Computed values

Task: estimate the the Hubbard-I limit (on PBEsol, with multiplets scaled to measurement) result for Eu2InN (europium indium nitride) (Cmcm).
Answer: valence of the f ion in the Hubbard-I limit 2

Q: What does the Hubbard-I limit (on PBEsol, with multiplets scaled to measurement) give for KEuO2 (potassium europium oxide) (I-42d)?
A: The valence of the f ion in the Hubbard-I limit is 3 and the energy to transfer an electron from the valence band to the f shell (Hubbard-I) is 3.3 eV.

Task: estimate the the Hubbard-I limit (on PBEsol, with multiplets scaled as the lanthanides' are) result for UNi2P2 (I4/mmm).
Answer: valence of the f ion in the Hubbard-I limit 4 and energy to transfer an electron from the valence band to the f shell (Hubbard-I) 0.2 eV

Q: What does the Hubbard-I limit (on PBEsol, with multiplets scaled as the lanthanides' are) give for the U-Ir-Be compound UIr2Be2 (I4/mmm)?
A: The valence of the f ion in the Hubbard-I limit is 4 and the energy to transfer an electron from the valence band to the f shell (Hubbard-I) is 0.9 eV.

Q: What does the Hubbard-I limit (on PBEsol, with multiplets scaled to measurement) give for YbCo4P12 (Im-3)?
A: The valence of the f ion in the Hubbard-I limit is 2.

Task: estimate the the Hubbard-I limit (on PBEsol, with multiplets scaled to measurement) result for the Yb-Ni compound Yb2Ni7 (R-3m).
Answer: valence of the f ion in the Hubbard-I limit 3 and energy to transfer an electron from the valence band to the f shell (Hubbard-I) 0.9 eV

Task: estimate the the Hubbard-I limit (on PBEsol, with multiplets scaled to measurement) result for TmAgTe2 (P3m1).
Answer: valence of the f ion in the Hubbard-I limit 3 and energy to transfer an electron from the valence band to the f shell (Hubbard-I) 1.9 eV

Q: What does the Hubbard-I limit (on PBEsol, with multiplets scaled as the lanthanides' are) give for U2W2C3 (uranium tungsten carbide) (C2/m)?
A: The valence of the f ion in the Hubbard-I limit is 4.

Q: What does the Hubbard-I limit (on PBEsol, with multiplets scaled to measurement) give for Ce2PtSi3 (cerium platinum silicide) (P6/mmm)?
A: The valence of the f ion in the Hubbard-I limit is 3 and the energy to transfer an electron from the valence band to the f shell (Hubbard-I) is 4.0 eV.

Task: estimate the the Hubbard-I limit (on PBEsol, with multiplets scaled as the lanthanides' are) result for U4BeSi3 (uranium beryllium silicide) (Pmm2).
Answer: valence of the f ion in the Hubbard-I limit 3 and energy to transfer an electron from the valence band to the f shell (Hubbard-I) 3.4 eV

Task: estimate the the Hubbard-I limit (on PBEsol, with multiplets scaled to measurement) result for YbVO4 (F-43m).
Answer: valence of the f ion in the Hubbard-I limit 3 and energy to transfer an electron from the valence band to the f shell (Hubbard-I) 4.2 eV

Task: estimate the the Hubbard-I limit (on PBEsol, with multiplets scaled to measurement) result for NaGdSiS4 (Pnma).
Answer: valence of the f ion in the Hubbard-I limit 3 and energy to transfer an electron from the valence band to the f shell (Hubbard-I) 5.9 eV

Task: estimate the the Hubbard-I limit (on PBEsol, with multiplets scaled to measurement) result for Eu2BrClF2 (P4mm).
Answer: valence of the f ion in the Hubbard-I limit 2

Q: What does the Hubbard-I limit (on PBEsol, with multiplets scaled to measurement) give for RbCeGa8 (Cmmm)?
A: The valence of the f ion in the Hubbard-I limit is 3 and the energy to transfer an electron from the valence band to the f shell (Hubbard-I) is 3.0 eV.

Task: estimate the the Hubbard-I limit (on PBEsol, with multiplets scaled to measurement) result for CeB12 (cerium dodecaboride) (Fm-3m).
Answer: valence of the f ion in the Hubbard-I limit 3 and energy to transfer an electron from the valence band to the f shell (Hubbard-I) 5.4 eV

Q: What does the Hubbard-I limit (on PBEsol, with multiplets scaled as the lanthanides' are) give for U3P3S (C2)?
A: The valence of the f ion in the Hubbard-I limit is 4 and the energy to transfer an electron from the valence band to the f shell (Hubbard-I) is 0.6 eV.

Q: What does the Hubbard-I limit (on PBEsol, with multiplets scaled to measurement) give for EuOI (europium oxyiodide) (P4/nmm)?
A: The valence of the f ion in the Hubbard-I limit is 3 and the energy to transfer an electron from the valence band to the f shell (Hubbard-I) is 2.6 eV.

Q: What does the Hubbard-I limit (on PBEsol, with multiplets scaled to measurement) give for EuPdAs (P63/mmc)?
A: The valence of the f ion in the Hubbard-I limit is 2.